HISS run on (001)-oriented In2PdZr surface in Cmcm, 13.9 Å slab finished: computed E_gap = 0.0 eV
PBEsol+DMFT run on NiFe4Hf in F-43m finished: computed E_gap = 0.0 eV
hybrid DFT (HSE06) run on (110)-oriented Ba4SbS2 surface in Cmcm, 8.9 Å slab finished: computed E_gap = 0.2 eV
hybrid DFT (HSE06) run on (11-20)-oriented Cu2Ag surface in P3112, 8.4 Å slab finished: computed E_gap = 0.0 eV
DFT (LDA) run on VOCl in Pmmn finished: computed E_gap = 0.0 eV; vs measured: band gap = 2.0 eV (orthorhombic layered oxyhalide (FeOCl type), optical absorption)
hybrid DFT (HSE06) run on (101)-oriented Mg4CaBa5 surface in P4/mmm, 4.2 Å slab finished: computed E_gap = 0.0 eV
hybrid DFT (HSE06) run on Mo2VB2 in P4/mbm finished: computed E_gap = 0.0 eV
hybrid DFT (HSE06) run on (111)-oriented In2Sc6O surface in Fm-3m, 20.5 Å slab finished: computed E_gap = 0.0 eV